* HfNbTi2O8 in P422: PET-OMat-S (machine-learned potential) volume per atom 10.5 Å³ per atom
* NbAs in I41md, +3.6% strain applied along the [001] axis: SevenNet-l3i5 (machine-learned potential) lowest zone-center optical phonon frequency (negative if imaginary) 125.3 cm^-1
* Ba2TiReO6 in Fm-3m: PBEsol formation enthalpy -2.69 eV per atom
* SnO2 in P3121, ε_biax = +1% in the (10-10) plane, all other strains zero: PBE (remark: doubtful) direction-averaged hole mass mh (harmonic mean) 4.253 mₑ
* KI in Pm-3m: PET-OMAD-S (machine-learned potential) polycrystalline shear modulus in the Voigt-Reuss-Hill approximation 6.65 GPa, VRH-averaged elastic modulus E 17.22 GPa, stiffness matrix element C11 33.13 GPa, stiffness matrix element C12 4.44 GPa, stiffness matrix element C44 3.74 GPa, Hill-averaged Poisson ratio 0.295 [observed: KI (Fm-3m): shear modulus 6 GPa, Young's modulus 14 GPa; KI (rock salt, Fm-3m): Poisson's ratio 0.283 (single crystal, 300 K, Hill average of single-crystal constants, ultrasonic pulse)]
* La5Sn3 in P63/mcm, under biaxial strain of +1% in the (10-10) plane: PBEsol volume per atom 33.2 Å³ per atom
* Fe2CoPtNi4 in Pmm2: EAM (force field) polycrystalline shear modulus in the Voigt-Reuss-Hill approximation 60.52 GPa, VRH-averaged elastic modulus E 162.6 GPa, Hill-averaged Poisson ratio 0.343, longitudinal sound velocity vl (polycrystalline) 4.804 km s⁻¹, polycrystalline transverse sound velocity 2.348 km s⁻¹, Debye temperature from elastic wave velocities 349.4 K
* NiSnS2 in P-3m1: MACE-MPA-0 (machine-learned potential) K0 76 GPa
* BaAu2ZrSe4 in Imm2: MACE-MPA-0 (machine-learned potential) lowest zone-center optical phonon frequency (negative if imaginary) -70.98 cm^-1
* Se in P3121, ε_biax = +3% in the (0001) plane, all other strains zero: PBE+D3(BJ) (remark: without LO-TO splitting) highest Γ-point phonon frequency 205 cm^-1 [observed: unstrained Se (trigonal, P3121): highest zone-centre phonon 237 cm⁻¹ (A1 mode, Raman scattering)]
* SiIn in I-4m2: LDA electronic DOS in a window of about ±0.2 eV centered on the Fermi energy 0.508 states/eV per atom, Fermi velocity averaged over the Fermi surface 10.14 10⁵ m/s
* Cd2SeTe in P-4m2: r²SCAN+rVV10 calculated energy gap 0.87 eV
* Rb4GaVF12 in P-3m1: PBEsol (remark: doubtful) direction-averaged hole mass mh (harmonic mean) 6.411 mₑ
* TiVO4, 2D sheet, -0.75% in-plane uniaxial strain perpendicular to the shortest lattice vector: PBEsol transverse in-plane strain ε_trans 0.220 %
* rock-salt RbF: PW91 volume per atom 23.3 Å³ per atom [observed: volume 22.43 Å³/atom (diffraction)]
* Rb2SnBrClI4 in I4mm, using the Cs2SnBrClI4 cell parameters: r²SCAN electron band mass 0.35 mₑ